Simulation summary

Al3CuRh2W2 [P4mm], on the lattice of W2Ag2CuAl3 by LDA → computed band gap 0.0 eV
KCuO [I4/mmm], +3% biaxial strain in the (001) plane, other dimensions held by HSE06 → computed band gap 2.7 eV
MgBaPH [P6_3mc], -3% biaxial strain in the (0001) plane, other dimensions held by EV93 → computed band gap 1.5 eV
PbMgCs2S4 [I-42m] by DD-RSH-CAM → computed band gap 3.4 eV
1T-niobium ditelluride [P-3m1], +2.25% uniaxial strain along [11-20] by HSE12 → computed band gap 0.0 eV [experiment: unstrained NbTe2 (phase not stated): band gap 0 eV (metallic, no gap)]
CdTlFBr2 [P2_1/m], -0.5% biaxial strain in the (001) plane by HSE06 → computed band gap 4.2 eV
Cu2YMg [P4/mmm], on the lattice of MgScCu2 by PBEsol → computed band gap 0.0 eV
ordered MgSiAs1.5P0.5 [C2] by HSE06 → computed band gap 1.9 eV
PbN3Cl [P2_1/m], +2.4% uniaxial strain along [001], other dimensions held by LAK → computed band gap 3.3 eV
alpha-PbO2-type GeO2 [Pbcn], +1.5% biaxial strain in the (001) plane, other dimensions held by HSE06 → computed band gap 3.6 eV [experiment: unstrained GeO2 (rutile, P42/mnm): band gap 4.68 eV]
RuSrO4F [C2/m], on the lattice of CaRuO4F by r2SCAN → computed band gap 0.0 eV
magnesium telluride [F-43m] by vdW-DF-cx → computed band gap 2.5 eV [experiment: band gap 3.6 eV]
Ru2WTi3 [P4/mmm] by vdW-DF3-opt2 → computed band gap 0.0 eV
ZrSi7 [Fm-3m] by PBEsol → computed band gap 0.0 eV
ordered RbSbS0.5TeSe0.5 [P1] by PBEsol → computed band gap 1.1 eV
Ni3Ge [I4/mmm] by HSE06 → computed band gap 0.0 eV
MoSrF6 [C2/m], +1.5% biaxial strain in the (100) plane by HSE06 (remark: doubtful) → computed band gap 2.2 eV
Ir2CoScB2 [Cccm], -1% biaxial strain in the (010) plane by HSE03 → computed band gap 0.0 eV
cesium tin fluoride [R3c] by evGW0@PBEsol → computed band gap 6.4 eV
AuPtMg2Ba [I4mm] by HSE06 → computed band gap 0.0 eV
In4TiN5 [I-4m2] by r2SCAN → computed band gap 0.0 eV
Zn6MgSe6Te [R3m], on the lattice of MgCd6Se6Te by HISS → computed band gap 1.2 eV
SrAu2AgAl2 [P-3m1] by HSE06 → computed band gap 0.0 eV
Ag3K2RbSb2 [R-3m] by HSE06 → computed band gap 1.7 eV
GaCdAsS [R3m], -1% biaxial strain in the (0001) plane by evGW0@PBEsol → computed band gap 1.4 eV
ordered Mg0.75Zn0.25O [P-6m2] by r2SCANh → computed band gap 3.9 eV
RuBaTe [P-6m2] by LDA (VWN) → computed band gap 0.0 eV
NbNS [P2_1/c] by r2SCAN+D3(BJ)-ATM → computed band gap 0.0 eV
InAg5F8 [I-4] by BLYP (remark: doubtful: the gap is so narrow that the bands may be crossed or inverted) → computed band gap 0.1 eV
stannite Cu2CdGeSe4 [I-42m], -3.6% biaxial strain in the (001) plane, other dimensions held by HSE06 → computed band gap 1.2 eV [experiment: unstrained Cu2CdGeSe4 (α, stannite type, I-42m): band gap 1.2 eV]
Ag2In [Cmcm] by HISS → computed band gap 0.0 eV
CuZnTiHf [P4mm] by optB88-vdW → computed band gap 0.0 eV